DFT results

When alpha-TeO2 [P41212] is calculated with DFT (r2SCAN), the calculated smallest valence-to-conduction band gap at the same k-point is 3.479 eV. As measured, it has a smallest direct gap of 3.79 eV (alpha-TeO2 (paratellurite), powder, diffuse reflectance spectroscopy).
When AtBaBiSr [R3m] is calculated with DFT (PBEsol) (remark: without LO-TO splitting), the highest Γ-point phonon frequency is 118 cm^-1.
When LaRhSi2 [Cmcm] is calculated with DFT (PBEsol), the K0 is 126 GPa.
We ran DFT (PBEsol) on a (100)-oriented surface of CMoN2Nb3 [Immm] (6.5 Å thick film) and found that its γ_surf is 1.97 J m⁻².
When the (110) surface of MoRu2Si [P4/mmm] (6.0 Å film) is calculated with DFT (r2SCAN), the mean NN distance is 2.498 Å, the height difference between the highest and lowest nuclei in the film is 4.460 Å and the shortest interatomic contact is 2.428 Å.
When Hf3TiN [Amm2] is calculated with hybrid DFT (HSE06) (remark: doubtful: it includes the strain energy of another functional's geometry), the formation energy is -0.76 eV/atom.
We ran DFT (r2SCAN) on a neutral Co self-interstitial (Co_i) in CoSe [P-3m1] (36-atom supercell) and found that its density of states N(E) averaged over approximately EF ± 0.4 eV is 0.908 states/eV per atom.
When neutral antisite In on the P sublattice (InP) (site 1 of 2) in In3PSb2 [P3m1] (36-atom simulation cell, with respect to the elemental phases) is calculated with MS0 (remark: doubtful: it includes the strain energy of another functional's geometry), the formation energy E_f is 1.46 eV.
When a thin film exposing the (11-20) face of Ge2MgSrZn2 (thickness t ≈ 9 Å (ordered-cell indices), In substitution at the outermost Zn sites) is calculated with DFT (r2SCAN) (remark: doubtful), the density of states N(E) averaged over approximately EF ± 0.2 eV is 0.411 states/eV per atom.
When a neutral Si monovacancy (VSi) (site 2 of 3) in La2Rh3Si4Zn [P-4m2] (40-atom supercell) is calculated with r2SCAN+SOC, the density of states N(E) averaged over approximately EF ± 0.4 eV is 0.600 states/eV per atom.
When F4KO2OsRb [Cm] is calculated with DFT-LDA, the calculated band-gap energy is 1.24 eV.
When a neutral Si monovacancy (VSi) (next to 4 Ge) in CGe5Si4Sn2 [R3] (24-atom simulation cell, with respect to the elemental phases) is calculated with DFT (r2SCAN), the formation energy E_f is 1.48 eV.